HSE gives Te substituting for Si in Ba3SiO5 in I4/mcm (1 in 4) a calculated width of the largest electronic gap close to EF of 3.718 eV and a calculated HOMO-LUMO energy gap ΔEHL of 3.718 eV.
N12-SX gives substitutional B on the Al site (site 2 of 5) in Al₅Ga₃P₅Sb₃ in Pmm2, no. 25 (sublattice concentration 1/10) a calculated width of the largest electronic gap close to EF of 1.137 eV and a calculated HOMO-LUMO energy gap ΔEHL of 1.137 eV.
N12-SX predicts that AlGa₅N₆ in Pm, no. 6 has a calculated width of the largest electronic gap close to EF of 3.587 eV and a calculated HOMO-LUMO energy gap ΔEHL of 3.587 eV.
Experiment gives Ba2BiO6Ta (R-3) a band gap of 3.2 eV (film, 40 nm, optical absorption). GGA-PBEsol gives substitutional Ni on the Ta site in rhombohedral Ba₂BiO₆Ta (sublattice concentration 1/4) a calculated width of the largest electronic gap close to EF of 0.863 eV and a calculated HOMO-LUMO energy gap ΔEHL of 0.000 eV.
HSE predicts that substitutional O on the F site in F₆MoRa in R-3m, no. 166 (sublattice concentration 1/18) (remark: doubtful: the cells may differ in a second way, such as a distortion that only some of them made, so their differences needn't come from the stated change) has a calculated width of the largest electronic gap close to EF of 3.320 eV and a calculated HOMO-LUMO energy gap ΔEHL of 2.263 eV.
HSE06+D3(BJ) predicts that AlAsSe₃ in C2/m, no. 12 has a calculated width of the largest electronic gap close to EF of 1.513 eV and a calculated HOMO-LUMO energy gap ΔEHL of 1.513 eV.
AM05 predicts that K2PdF6 in P-3m1 has a calculated width of the largest electronic gap close to EF of 1.959 eV and a calculated HOMO-LUMO energy gap ΔEHL of 1.959 eV.
DD-RSH-CAM predicts that AtBaH₂ in Cm, no. 8 has a calculated width of the largest electronic gap close to EF of 4.840 eV and a calculated HOMO-LUMO energy gap ΔEHL of 4.840 eV.
HSE gives a neutral B monovacancy in BNaO₃Sr in P2₁/c, no. 14 (simulation box of 48 atoms) (remark: doubtful) a calculated width of the largest electronic gap close to EF of 2.270 eV.
Experimentally, undoped Cd4Te5Zn (alloy, F-43m) has a band gap of 1.57 eV (300 K, optical transmission cut-on). DFT-LDA gives substitutional S on the Te site (site 3 of 5) in Cd₄Te₅Zn in Cm, no. 8 (sublattice concentration 1/15) a calculated width of the largest electronic gap close to EF of 0.551 eV and a calculated HOMO-LUMO energy gap ΔEHL of 0.551 eV.
B3PW91 gives Al₈As₂P₃Sb₃ in Cm, no. 8 a calculated width of the largest electronic gap close to EF of 1.604 eV and a calculated HOMO-LUMO energy gap ΔEHL of 1.604 eV.
HSE predicts that F₆NiRh in R-3, no. 148 (remark: doubtful) has a calculated width of the largest electronic gap close to EF of 1.950 eV.